DFT results

r2SCAN+U predicts that PuHfF7 (space group P21) has a site moments (Pu) of 4.39 μB.

DFT-r2SCAN gives Rh₂AuSn₄ (space group R3̄m, #166) a unscreened plasma energy of free electrons of 5.87 eV, a least unscreened plasma energy over polarisations of 4.32 eV, a lowest plasmon of 14.88 eV, a plasmonic quality −ε1/ε2 at 633 nm of 0.04, a sunlight absorbed by an opaque piece of 39 % and a daylight through a 10 nm film of 28 %.

DFT-r2SCAN predicts that Mg₂NbRh₂ (space group Cmmm, #65) has a states at the Fermi level per eV per atom of its element (Nb 4d) of 1.38 and a states at the Fermi level per eV per atom of its element (Rh 4d) of 0.44.

DFT-r2SCAN gives Cu₃Al₂ (space group R3̄m, #166) an elastic constant (C11) of 271 GPa, an elastic constant (C12) of 102 GPa, an elastic constant (C13) of 58.1 GPa, an elastic constant (C33) of 304 GPa, an elastic constant (C44) of 47.0 GPa and an elastic constant (C14) of -52.1 GPa.

DFT-r2SCAN gives Cs₂(SH)I (space group P2₁/m, #11) a r2SCAN gap without the coupling of 3.90 eV.

DFT-r2SCAN predicts that FrKN4 (space group I41/amd) has a mean Bader basin volume (Fr) of 43.5 Å³, a mean Bader basin volume (K) of 20.3 Å³ and a mean Bader basin volume (N) of 19.1 Å³.

DFT-r2SCAN predicts that Ca₃Ta₃NbN₈ (space group R3̄m, #166) has a nearest neighbours (Nb–N) of 2.12 Å, a nearest neighbours (Ta–N) of 2.13 Å and a nearest neighbours (Ca–N) of 2.41 Å.

GW (G0W0@r2SCAN) gives InGa3N4 (space group Cm) a theoretical band gap of 2.31 eV. As measured, InGa3N4 (alloy, P63mc) has a band gap of 2.55 eV (film, 105 nm, 295 K, optical transmission).

DFT-r2SCAN gives MgZnIn₁₄ (space group P4/mmm, #123) a unscreened plasma energy of free electrons of 7.82 eV, a least unscreened plasma energy over polarisations of 7.72 eV, a lowest plasmon of 11.13 eV, a plasmonic quality −ε1/ε2 at 633 nm of 2.9, a sunlight absorbed by an opaque piece of 9 % and a daylight through a 10 nm film of 14 %.

DFT-r2SCAN gives YIr₃Ge₂ (space group P6/mmm, #191) a plasma frequency of 5.19 eV, a rms Fermi velocity of 7.85 ×10⁵ m/s, a resistivity times mean free path of 15.9 ×10⁻¹⁶ Ω m², a lowest plasma frequency of 2.92 eV, a highest plasma frequency of 7.98 eV and a resistivity times mean free path along best axis of 7.26 ×10⁻¹⁶ Ω m².

DFT-HSE06 predicts that Na₃(CO₃)₂ (space group Pnnm, #58) has a sizes of the largest moments within atomic spheres (O) of 0.11 μB.

r2SCAN+rVV10 shifted to the HSE06 gap gives C12H9ClN4Pt (space group C2/c) a refractive index at 589 nm (at 30° from c) of 1.63, a refractive index at 589 nm (along b) of 2.21 and a refractive index at 589 nm (at 20° from a) of 2.27.

DFT-r2SCAN predicts that NaMo3S3 (space group P63/m) has a quadrupole coupling size (Mo) of 3.76 MHz, a highest NQR line (Mo) of 1.04 MHz, a field gradient Vzz (S) of -2.89 ×10²¹ V/m², a field gradient's asymmetry (S) of 0.10, a quadrupole coupling size (S) of 4.84 MHz and a highest NQR line (S) of 2.43 MHz.

DFT-r2SCAN gives Li₃Mg(CO₃)(PO₄) (space group P2₁, #4) a hole mass (at 6° from the normal to the ab plane) of 6.4 m_e, a hole mass (along b) of 7.0 m_e and a hole mass (at 6° from a) of 12 m_e.

r2SCAN+U gives Sr₅Ca₃CoFe₇O₂₄ (space group Cm, #8) a theoretical band gap of 0.00 eV.

DFT-r2SCAN gives Mo₃N₂ (space group R3̄m, #166) a resistivity times mean free path along worst axis of 11.9 ×10⁻¹⁶ Ω m².